Computed values

La2CuIrAs2O2 (P-4m2) (-4.5% biaxial strain in the (001) plane) was studied in r2SCAN, where its unit-cell parameter a equals 3.960 angstrom, its cell length c equals 9.024 angstrom, its mass per unit volume equals 8.396 g/cm^3, its mean distance to the closest neighbouring atom equals 2.396 angstrom, its d_min(Ir–first shell) equals 2.438 angstrom and its largest Ir–ligand distance in the first coordination shell equals 2.438 angstrom. Within r2SCAN, Si2GeC3 (Cm) is found to have a unit-cell parameter a of 31.22 angstrom, a b-axis lattice constant of 3.128 angstrom, a cell length c of 5.416 angstrom, a mass per unit volume of 4.204 g/cm^3 and a mean distance to the closest neighbouring atom of 1.902 angstrom. Experimentally, AuCs3Ge4 (Pmmn) has a = 7.179, b = 12.993, c = 6.122 Å (diffraction, on the paper's own axes). Within r2SCAN, AuCs₃Ge₄ (Pmmn, #59) is found to have a unit-cell parameter a of 7.262 angstrom, a b-axis lattice constant of 13.15 angstrom, a cell length c of 6.158 angstrom, a mass per unit volume of 5.005 g/cm^3 and a mean distance to the closest neighbouring atom of 2.968 angstrom. Ga₂CuSc (Cmcm, #63) was studied in r2SCAN, where its unit-cell parameter a equals 4.102 angstrom, its b-axis lattice constant equals 9.701 angstrom, its cell length c equals 6.379 angstrom, its mass per unit volume equals 6.488 g/cm^3 and its mean distance to the closest neighbouring atom equals 2.574 angstrom. Within r2SCAN, AlIn₂N₃ (P3m1, #156) (under uniaxial strain of +0.5% in the [0001] direction) is found to have a unit-cell parameter a of 3.385 angstrom, a cell length c of 16.78 angstrom, a mass per unit volume of 5.955 g/cm^3, a mean distance to the closest neighbouring atom of 2.019 angstrom, a d_min(N–first shell) of 1.865 angstrom and a largest N–ligand distance in the first coordination shell of 2.196 angstrom. In₃CuAg₁₂ (P4/mmm, #123) was studied in r2SCAN, where its unit-cell parameter a equals 4.151 angstrom, its cell length c equals 16.48 angstrom, its mass per unit volume equals 9.953 g/cm^3 and its mean distance to the closest neighbouring atom equals 2.886 angstrom. Within r2SCAN, Pt₃FeY₂Si₄ (P4̄m2, #115) is found to have a unit-cell parameter a of 4.068 angstrom, a cell length c of 9.980 angstrom, a mass per unit volume of 9.363 g/cm^3 and a mean distance to the closest neighbouring atom of 2.547 angstrom. PdZrSc₂ (P4/mmm, #123) (biaxially strained by -0.5% in the (001) plane) was studied in r2SCAN, where its unit-cell parameter a equals 3.304 angstrom, its cell length c equals 7.598 angstrom, its mass per unit volume equals 5.758 g/cm^3, its mean distance to the closest neighbouring atom equals 2.929 angstrom, its d_min(Zr–first shell) equals 3.199 angstrom and its largest Zr–ligand distance in the first coordination shell equals 3.304 angstrom. Experiment gives TlHoSe2 (R-3m) a = 4.17, c = 23.16 Å (α-NaFeO2 type). Experiment gives TlHoSe2 (monoclinic) a density of 7.4 g/cm³ (X-ray). Within PBEsol, TlHoSe₂ (R3̄m, #166) is found to have a unit-cell parameter a of 4.120 angstrom, a cell length c of 22.46 angstrom, a mass per unit volume of 7.956 g/cm^3 and a mean distance to the closest neighbouring atom of 2.940 angstrom. Within r2SCAN, GaNi₆Mn (P6̄m2, #187) is found to have a unit-cell parameter a of 5.029 angstrom, a cell length c of 4.081 angstrom, a mass per unit volume of 8.858 g/cm^3 and a mean distance to the closest neighbouring atom of 2.482 angstrom. In the lab, unstrained CdS (P63mc) shows a = 4.136, c = 6.714 Å and a density of 4.82 g/cm³ (300 K). Within HSE06, wurtzite CdS (P6₃mc, #186) (under uniaxial strain of -0.5% in the [11̄00] direction) is found to have a unit-cell parameter a of 4.160 angstrom, a cell length c of 6.789 angstrom, a mass per unit volume of 4.700 g/cm^3, a mean distance to the closest neighbouring atom of 2.547 angstrom, a d_min(S–first shell) of 2.547 angstrom and a largest S–ligand distance in the first coordination shell of 2.555 angstrom. InGeP (P3m1, #156) (biaxially strained by -0.75% in the (0001) plane) was studied in HSE06, where its unit-cell parameter a equals 4.081 angstrom, its cell length c equals 10.19 angstrom, its mass per unit volume equals 4.936 g/cm^3, its mean distance to the closest neighbouring atom equals 2.462 angstrom, its d_min(In–first shell) equals 2.524 angstrom and its largest In–ligand distance in the first coordination shell equals 2.655 angstrom. In experiments on unstrained Pd3Nb (D022, I4/mmm), a = 3.895, c = 7.913 Å. Within r2SCAN, alpha-Pd₃Nb (biaxially strained by +2.4% in the (001) plane) is found to have a unit-cell parameter a of 3.999 angstrom, a cell length c of 7.817 angstrom, a mass per unit volume of 10.95 g/cm^3, a mean distance to the closest neighbouring atom of 2.796 angstrom, a d_min(Nb–first shell) of 2.796 angstrom and a largest Nb–ligand distance in the first coordination shell of 2.827 angstrom. Within PBEsol, Cr₂Mg₂O₇ (C2/m, #12) (parallel spins) is found to have a unit-cell parameter a of 6.091 angstrom, a b-axis lattice constant of 8.742 angstrom, a cell length c of 4.918 angstrom, a mass per unit volume of 3.414 g/cm^3 and a mean distance to the closest neighbouring atom of 1.769 angstrom. Within r2SCAN+rVV10, CSe₂ (P4₂/mnm, #136) (pressurized to 3 GPa) is found to have a unit-cell parameter a of 5.031 angstrom, a cell length c of 5.644 angstrom, a mass per unit volume of 3.952 g/cm^3, a mean distance to the closest neighbouring atom of 1.685 angstrom, a d_min(Se–first shell) of 1.685 angstrom and a largest Se–ligand distance in the first coordination shell of 1.685 angstrom. TeAsI (P3m1) was studied in HSE06+D3, where its unit-cell parameter a equals 4.023 angstrom, its cell length c equals 6.796 angstrom, its mass per unit volume equals 5.744 g/cm^3 and its mean distance to the closest neighbouring atom equals 2.857 angstrom. BaCaAg2As2 (P-3m1) (+0.75% uniaxial strain along [11-20]) was studied in HSE06, where its unit-cell parameter a equals 4.559 angstrom, its cell length c equals 8.318 angstrom, its mass per unit volume equals 5.994 g/cm^3, its mean distance to the closest neighbouring atom equals 2.860 angstrom, its d_min(As–first shell) equals 2.638 angstrom and its largest As–ligand distance in the first coordination shell equals 2.647 angstrom. As measured, C14H16Cl2N2O6 (P-1) has a = 4.966, b = 7.477, c = 11.845 Å (single crystal, 180 K, single-crystal X-ray diffraction, on the paper's own axes). C₁₄H₁₆Cl₂N₂O₆ (P1̄, #2) (biaxially strained by -1.2% in the (100) plane) was studied in r2SCAN+D3(BJ), where its unit-cell parameter a equals 4.992 angstrom, its b-axis lattice constant equals 7.092 angstrom, its cell length c equals 11.64 angstrom, its mass per unit volume equals 1.699 g/cm^3, its mean distance to the closest neighbouring atom equals 1.162 angstrom and its d_min(C–first shell) equals 1.086 angstrom. Ge₃Cl₂Br₄ (P3̄m1, #164) (biaxially strained by +1.2% in the (0001) plane) was studied in r2SCAN+rVV10, where its unit-cell parameter a equals 4.000 angstrom, its cell length c equals 18.30 angstrom, its mass per unit volume equals 3.985 g/cm^3, its mean distance to the closest neighbouring atom equals 2.762 angstrom, its d_min(Ge–first shell) equals 2.695 angstrom and its largest Ge–ligand distance in the first coordination shell equals 2.818 angstrom. Within PBEsol, Zn₂Ti₅Hf₃ (Amm2, #38) is found to have a unit-cell parameter a of 4.141 angstrom, a b-axis lattice constant of 4.159 angstrom, a cell length c of 20.28 angstrom, a mass per unit volume of 8.609 g/cm^3 and a mean distance to the closest neighbouring atom of 2.861 angstrom. Within r2SCAN, PdAuAgIn (F-43m) is found to have a unit-cell parameter a of 6.541 angstrom, a mass per unit volume of 12.48 g/cm^3 and a mean distance to the closest neighbouring atom of 2.833 angstrom. Within r2SCAN, MoTa₂O₈ (Cmm2, #35) (biaxially strained by +1.6% in the (100) plane) is found to have a unit-cell parameter a of 3.757 angstrom, a b-axis lattice constant of 20.98 angstrom, a cell length c of 3.958 angstrom, a mass per unit volume of 6.237 g/cm^3, a mean distance to the closest neighbouring atom of 1.869 angstrom and a d_min(O–first shell) of 1.713 angstrom. Within r2SCAN, Zn₂Ni₄TiGe (P4/mmm, #123) (P4/mmm ordered phase, 33% dissimilar pairs) is found to have a unit-cell parameter a of 4.068 angstrom, a cell length c of 5.816 angstrom, a mass per unit volume of 8.384 g/cm^3 and a mean distance to the closest neighbouring atom of 2.497 angstrom. Ru₄WV₅ (P4/mmm, #123) was studied in r2SCAN, where its unit-cell parameter a equals 3.004 angstrom, its cell length c equals 15.02 angstrom, its mass per unit volume equals 10.33 g/cm^3 and its mean distance to the closest neighbouring atom equals 2.590 angstrom. Ga6AlP6As (R3m) (at 3 GPa) was studied in HSE06, where its unit-cell parameter a equals 3.841 angstrom, its cell length c equals 65.86 angstrom, its mass per unit volume equals 4.179 g/cm^3, its mean distance to the closest neighbouring atom equals 2.345 angstrom, its d_min(P–first shell) equals 2.336 angstrom and its largest P–ligand distance in the first coordination shell equals 2.348 angstrom. BaSc2Al2O7 (P63/m) (at 4.5 GPa) was studied in HSE06, where its unit-cell parameter a equals 5.169 angstrom, its cell length c equals 13.49 angstrom, its mass per unit volume equals 4.182 g/cm^3, its mean distance to the closest neighbouring atom equals 1.889 angstrom and its average distance from the Sc site to its 6 nearest neighbors equals 2.095 angstrom. Within PBEsol, CrH₃ (Pm3̄m, #221) is found to have a unit-cell parameter a of 2.708 angstrom, a mass per unit volume of 4.600 g/cm^3 and a mean distance to the closest neighbouring atom of 1.915 angstrom. Within r2SCAN+rVV10, Cd₂PbSnBr₄I₄ (P1̄, #2) is found to have a unit-cell parameter a of 7.858 angstrom, a b-axis lattice constant of 7.974 angstrom, a cell length c of 8.534 angstrom, a mass per unit volume of 5.386 g/cm^3, a mean distance to the closest neighbouring atom of 2.915 angstrom and a d_min(Sn–first shell) of 2.991 angstrom. In experiments on TiSe2 (hexagonal, P-3m1), the density is 5.26 g/cm³. TiSe₂ (R3̄m, #166) was studied in r2SCAN+D3(BJ), where its unit-cell parameter a equals 3.535 angstrom, its cell length c equals 18.68 angstrom, its mass per unit volume equals 5.071 g/cm^3 and its mean distance to the closest neighbouring atom equals 2.547 angstrom. Measurements on TiNiO3 (R-3) find a density of 5.08 g/cm³. Measurements on TiNiO3 (R-3) find a = 5.037, c = 13.803 Å (diffraction). Within r2SCAN, ilmenite TiNiO₃ (R3̄ ordered phase, 25% dissimilar pairs) is found to have a unit-cell parameter a of 5.030 angstrom, a cell length c of 13.73 angstrom, a mass per unit volume of 5.119 g/cm^3 and a mean distance to the closest neighbouring atom of 1.906 angstrom. Experimentally, CoB (Pnma) has a = 5.25, b = 3.042, c = 3.956 Å (powder X-ray diffraction, on the paper's own axes). Experimentally, unstrained CoB (orthorhombic, Pnma) has a density of 7.25 g/cm³. CoB (Pnma, #62) (biaxially strained by +0.75% in the (100) plane) was studied in r2SCAN, where its unit-cell parameter a equals 5.076 angstrom, its b-axis lattice constant equals 3.067 angstrom, its cell length c equals 3.915 angstrom, its mass per unit volume equals 7.600 g/cm^3, its mean distance to the closest neighbouring atom equals 1.955 angstrom and its d_min(B–first shell) equals 1.849 angstrom. Within r2SCAN, NiNbGe (Pnma, #62) (biaxially strained by -2% in the (001) plane) is found to have a unit-cell parameter a of 6.168 angstrom, a b-axis lattice constant of 3.679 angstrom, a cell length c of 7.314 angstrom, a mass per unit volume of 8.972 g/cm^3, a mean distance to the closest neighbouring atom of 2.438 angstrom and a d_min(Nb–first shell) of 2.654 angstrom.